Computed values

MoO(PO4) (Cc); r2SCAN+U; mean atomic volume 12.4 Å³ per atom; vs lab value: volume = 12.23 Å³/atom (300 K, diffraction)